Calculated properties

Task: estimate the DFT (r2SCAN) result for TlWCl6 (space group I-4m2).
Answer: enthalpy of formation -1.12 eV/atom

Q: What does DFT (r2SCAN) give for TiNb2Mo (space group Immm)?
A: The enthalpy of formation is -0.06 eV/atom.

Task: estimate the DFT (r2SCAN) result for KCu2O3 (space group I41/amd).
Answer: enthalpy of formation -0.99 eV/atom

Task: estimate the r²SCAN+rVV10 result for K2MgZrS4 (space group P2/m).
Answer: enthalpy of formation -1.73 eV/atom

Task: estimate the r²SCAN+rVV10 result for Ir2S3 (space group Pbcn).
Answer: enthalpy of formation -0.52 eV/atom
Experimentally, it has a formation enthalpy of -234 kJ/mol.

Task: estimate the HSEsol result for K2PdICl4 (space group P21/c).
Answer: enthalpy of formation -1.30 eV/atom

Q: What does DFT (PBE) give for NaGd2F7 (space group P21)?
A: The enthalpy of formation is -3.79 eV/atom.

Q: What does hybrid DFT (HSE06) give for Pb2ZnF6 (space group Imm2)?
A: The enthalpy of formation is -2.41 eV/atom.

Task: estimate the r²SCAN+U result for FePO4 (space group Cc).
Answer: enthalpy of formation -2.17 eV/atom
When FePO4 (phase not stated) is measured, the formation enthalpy is -299.6 kcal/mol (298 K).

Q: What does DFT (PBE) give for CaNiCr2O6 (space group C2/c)?
A: The enthalpy of formation is -1.90 eV/atom.

Q: What does DFT (r2SCAN) give for UPtGe (space group I41md)?
A: The enthalpy of formation is -0.81 eV/atom.

Task: estimate the DFT (r2SCAN) result for NbMoSi4 (space group P6222).
Answer: enthalpy of formation -0.47 eV/atom

Q: What does DFT (r2SCAN) give for La3Au4Si4 (space group Immm)?
A: The enthalpy of formation is -0.85 eV/atom.

Task: estimate the r²SCAN+U result for Cs2NaCeF6 (space group P-3m1).
Answer: enthalpy of formation -3.54 eV/atom

Q: What does DFT (PBE) give for beta-PtAl (NM calculation)?
A: The enthalpy of formation is -0.92 eV/atom.
As measured, PtAl (P213) has a formation enthalpy of -199.9 kJ/mol, or -1.036 eV/atom (quoted from the de Boer and Pretorius compilations).

Task: estimate the DFT (r2SCAN) result for GdMg8Ag (space group P21/m).
Answer: enthalpy of formation -0.04 eV/atom